Formula & Symmetry & Case & observed & Functional & Remark & Result \\
\hline
ordered Ba0.75Sr0.25NiSi & No. 107 & - & - & PBEsol & - & volume 25 Å3/atom \\
CsInO2 & R3m & - & - & PBEsol & - & volume 17 Å3/atom \\
Ba-Ni-Cd compound BaNi2Cd & No. 166 & - & - & WC & - & calculated band gap 0.0 eV \\
alpha-SnS & Pnma & +1.2% biaxial strain in the (010) plane & unstrained SnS (Pnma): volume = 24.31 Å³/atom (diffraction) & r2SCAN & - & volume 26 Å3/atom \\
Y2InGaN4 & Amm2 & - & - & HSE12s+SOC & - & calculated band gap 1.7 eV \\
Ba-Li-Cu compound BaLiCu2 & No. 160 & - & - & PBEsol & - & C13 17.61 GPa; C33 41.56 GPa; C44 7.18 GPa; direction-averaged ωp 3.556 eV; bare in-plane plasma frequency ωp,ab 3.965 eV; ħω_p,c 2.547 eV \\
RbLiCdO2 (rubidium lithium cadmium oxide) & No. 12 & biaxially strained by +3% in the (001) plane & - & r2SCAN & - & unit-cell edge length a 11.83 Å; cell length b 3.722 Å; c-axis lattice parameter 7.798 Å; mass per unit volume 4.680 g/cm3; average nearest-neighbor distance ⟨dNN⟩ 2.231 Å; shortest Li–neighbor distance in the first coordination shell 2.042 Å \\
Y-Ir-In-Ga compound YIrInGa4 & No. 123 & - & - & SevenNet-0 (machine-learned potential) & - & enthalpy of formation -0.5 eV atom⁻¹ \\
Cs-Cu-Au-Ag compound Cs4CuAu2Ag & No. 25 & - & - & PBEsol & - & volume 39 Å3/atom \\
SnHgSe2 (tin mercury selenide) & No. 59 & - & - & LDA & doubtful & extinction coefficient at 589 nm 3.367 \\
ordered Ti2Ni2InSb0.5As0.5 & No. 82 & - & - & PBEsol+U & - & volume 16 Å3/atom \\
anti-CdI2-type Ta2C & - & - & - & LAK & - & DOS within ~0.2 eV of EF 0.214 states/eV per atom; average Fermi velocity 5.501 10⁵ m/s \\
PbGeS2 & No. 166 & - & - & PBEsol & - & enthalpy of formation -0.4 eV atom⁻¹ \\
Li2HgSnSeTe3 & Cm & +2.4% uniaxial strain along [010] & - & DD-r²SCANH & - & calculated Eg^dir 1.317 eV \\
Ti2Te & P63/mmc & on the lattice of Pt2Te & - & r2SCAN & - & softest optical mode frequency at q = 0 (negative if unstable) 82.61 cm^-1 \\
ordered Sr2Zn0.5Cd0.5PAs & No. 6 & - & - & PBEsol & - & enthalpy of formation -0.9 eV atom⁻¹ \\
B5P2AsSb2 & R3m & - & - & r2SCAN & - & average electron effective mass 0.34 mₑ \\
alpha-cristobalite GeO2 & - & biaxially strained by -0.5% in the (100) plane & unstrained GeO2 (P42/mnm): electronic permittivity = 4.4 (along c); unstrained GeO2 (amorphous): refractive index = 1.616 (at 589 nm) & PBEsol & - & softest optical mode frequency at q = 0 (negative if unstable) 70.06 cm^-1; average electronic part of the relative permittivity 3.001; polarization-averaged long-wavelength refractive index 1.732 \\
Hf2PtAu & Cmmm & - & - & OFR2 & - & enthalpy of formation -0.7 eV atom⁻¹ \\
Mg2Cd4SeTe5 & P3m1 & - & - & r²SCAN-L & - & directionally averaged hole effective mass (harmonic mean) 0.314 mₑ \\
ScAlRh2 & Fm-3m & on the lattice of ScZrRh2 & - & r2SCAN & - & average nearest-neighbor distance ⟨dNN⟩ 2.814 Å; average nearest-neighbor distance at the 8-coordinate Al site 2.814 Å \\
ordered AgZnAl0.5Ga0.5Te3 & No. 1 & - & - & PET-MAD-S 1.6 (machine-learned potential) & - & softest optical mode frequency at q = 0 (negative if unstable) 33.57 cm^-1 \\
In2CO & I-42d & - & - & LDA & doubtful: it includes the strain energy of another functional's geometry & enthalpy of formation -0.3 eV atom⁻¹ \\
RbPN2 & No. 227 & - & - & MACE-MPA-0 (machine-learned potential) & - & vL (polycrystal) 8.266 km s⁻¹; transverse sound velocity vt of the polycrystalline aggregate 4.893 km s⁻¹; Debye temperature ΘD from the average sound velocity 675.5 K \\